First-principles data

According to r2SCAN, Sc4BiS3 in Pmmm has a lattice parameter a of 3.801 angstrom, a length of lattice vector b of 5.492 angstrom, a c-axis length of 7.741 angstrom, a D_calc of 4.984 g/cm^3, an average distance from each atom to its closest neighbor of 2.644 angstrom and a mean nearest-neighbour (NN) distance of sulfur for a coordination number of 6 of 2.687 angstrom. According to WC, the (110) surface of pyrite-type GeN2 in Pa-3 (5.0 Å film) (remark: doubtful: it includes the strain energy of another functional's geometry) has a surface energy γ of 2.53 J m⁻². At the LDA level, Na5InO4 in Pmmn, orthorhombic shows a calculated energy gap of 1.76 eV. At the EAM (force field) level, CoNi3Pt4 in I4/mmm, tetragonal shows a volume per atom of 12.7 Å^3/atom. At the PBEsol level, the MgAu2Sn(1 1 0) surface in Fm-3m, cubic (d_slab = 4.8 Å) shows an electron work function of 4.20 eV. At the PBEsol level, Mg2RhNiSb2 in Ibam, orthorhombic shows a volume per atom of 18.6 Å^3/atom. At the HSE06+D3 level, a freestanding sheet of Mg2Ga2S5 in P-3m1, trigonal (thickness of 2 layers) shows a CBM effective mass of 0.20 m_e. At the SOGGA level, Ta on the Hf site in Hf2Zr3TiN6 in C2/m, monoclinic (substitution level 1/6) shows a density of states within about 0.4 eV of the Fermi energy of 0.369 states/eV per atom. At the PBEsol level, BaSr3Pd2Ag6Ga8 in Fmm2, orthorhombic shows an enthalpy of formation of -0.40 eV per atom. According to MACE-MPA-0 (machine-learned potential), a neutral vacancy on the Ta sublattice in TaRuP in Pnma, orthorhombic (24-atom simulation cell, with respect to the elemental phases) has a ΔEf of 2.02 eV. At the PBEsol level, Ba3Sr3Au4Zn4As8 in C2/m shows an enthalpy of formation of -0.78 eV per atom. According to r2SCAN, DyPtGa in Pnma, orthorhombic has a total magnetic moment per atom of 1.63 μB/atom. According to EAM (force field), Au4Al in P213 has a volume per atom of 17.3 Å^3/atom. Experimentally, it has a volume of 16.59 Å³/atom (diffraction). At the rev-vdW-DF2 level, HgMnF6 in C2/m, monoclinic shows a volume per atom of 12.9 Å^3/atom. At the PET-OMat-S (machine-learned potential) level, ordered HgS0.75Se0.25 in Pmn2_1, orthorhombic shows a compression modulus of 47 GPa. According to PET-OMat-S (machine-learned potential), Fe on the Pt site (14-fold site) in Pt3Ni4Ge4 in P3m1, trigonal (substitution level 1/9) has a substitutional energy of 0.67 eV.